We ran LAK on AuCuSnBi [Pmm2] and found that its density of electronic states g(E) within roughly 0.4 eV on either side of the Fermi level is 0.408 states/eV per atom.
We ran GFN1-xTB (tight binding) on CuAu-ordered InGaP2 [P-4m2] and found that its cell volume per atom is 24.1 A^3/atom.
When Au1 Cu2 Ni6 Sn3 [P-3m1, trigonal] is calculated with PBEsol, the cell volume per atom is 13.3 A^3/atom.
We ran MACE-MPA-0 (machine-learned potential) on InGaSc2O6 [R3] and found that its bulk modulus K is 162 GPa.
When Cd substituting for In in Au2InGa2 [P63/mmc] (1 in 6) is calculated with r2SCAN, the substitution energy E_sub is 0.23 eV.
When PtPd2NiGe4 [Pm] is calculated with PBEsol, the cell volume per atom is 15.3 A^3/atom.
When Al2 Sc1 V1 [Pmmm, orthorhombic] is calculated with PBE, the density of electronic states g(E) within roughly 0.2 eV on either side of the Fermi level is 0.820 states/eV per atom and the mean Fermi velocity ⟨v_F⟩ is 2.772 10⁵ m/s.
When a (001)-oriented film of Pt2 V1 (with a thickness of about 13 Å) is calculated with vdW-DF, the density of electronic states g(E) within roughly 0.2 eV on either side of the Fermi level is 1.168 states/eV per atom.
When 3C-SiC(110) surface (10.8-Å-thick slab passivated with hydrogen) is calculated with PBEsol, the IP is 5.07 eV.
When an O-on-N substitution (site 1 of 2) in Hf1 N3 Zr2 [Immm, orthorhombic] (doped with 6.67% oxygen) is calculated with optB88-vdW, the density of electronic states g(E) within roughly 0.4 eV on either side of the Fermi level is 0.335 states/eV per atom.
When a sheet of BP [P63/mmc] (1 layer) is calculated with PET-OMat-S (machine-learned potential) (remark: doubtful: it includes the strain energy of another functional's geometry), the formation energy is -0.04 eV/atom.
When an ultrathin sheet of As1 P2 Sb1 [P1, triclinic] (4-layer) is calculated with r²SCAN+rVV10 (remark: doubtful), the vacuum work function is 3.81 eV.
When a Ta-on-Sn substitution (site 2 of 3) in ordered Sn0.5Si0.5C [P3m1, trigonal] (on 1 of 9 sublattice sites) is calculated with SevenNet-0 (machine-learned potential), the substitution energy E_sub is -2.49 eV.
When orthorhombic BaCl2(001) surface [Pnma, orthorhombic] (t_film = 18.7 Å) is calculated with HSE06@PBE, the IP is 7.53 eV.
We ran PBE on ordered Si0.5Sn0.5 [Pmma, orthorhombic] and found that its computed bandgap energy is 0.00 eV.
We ran r2SCAN on a Co-on-Ni substitution (14-fold site) in B6 Mg3 Ni20 [Fm-3m, cubic] (on 1 of 20 sublattice sites) (remark: doubtful) and found that its density of electronic states g(E) within roughly 0.4 eV on either side of the Fermi level is 0.659 states/eV per atom and its degree of spin polarisation around E_F is -10.26 %.
We ran PBE on Ga1 In1 P1 Sb1 [Pmm2, orthorhombic] (biaxially strained by -1.6% in the ordered crystal's own (001) plane) and found that its cell parameter a is 4.187 Å, its b lattice parameter is 4.251 Å and its cell length c is 6.208 Å.
We ran PBE on a N-on-O substitution (site 2 of 2) in ordered Ge0.5Si0.5O2 [C2221, orthorhombic] (doped with 12.5% nitrogen) and found that its cell parameter a is 7.258 Å, its b lattice parameter is 7.279 Å, its cell length c is 7.063 Å, its mean dopant-site bond length (CN = 2) is 1.783 Å and its volume change per atom is 1.604 %.
We ran SevenNet-l3i5 (machine-learned potential) on a Mo-on-Nb substitution in Nb1 S4 Sb1 [P3m1, trigonal] (on 1 of 4 sublattice sites) (remark: doubtful: it includes the strain energy of another functional's geometry) and found that its substitution energy E_sub is 1.05 eV.
When a (010)-oriented film of ordered In0.5Al0.5N (ca. 12 Å thick, in the ordered crystal's own setting, outermost In sites occupied by Y) is calculated with PBE, the E_vac − E_CBM is 2.10 eV.
When Ag1 F4 Li1(001) surface [P21/c, monoclinic] (t_film = 12.1 Å) is calculated with PBEsol, the nearest-neighbor distance averaged over all atoms is 1.891 Å, the extent of the slab's atomic coordinates along the surface normal is 10.44 Å and the minimum nearest-neighbour distance is 1.797 Å.
We ran PBE on rutile-type ZrO2 and found that its cell volume per atom is 13.1 A^3/atom. As measured, ZrO2 (P21/c) has a volume of 11.74 Å³/atom (diffraction).
When a neutral O interstitial in MoN [P63/mmc] (32-atom cell) is calculated with PBEsol, the density of electronic states g(E) within roughly 0.4 eV on either side of the Fermi level is 0.364 states/eV per atom.
When Cd2 Te3 Zn1(100) surface [I-4m2, tetragonal] (t_film = 6.8 Å) is calculated with PBE, the computed direct gap E_g,dir is 1.480 eV.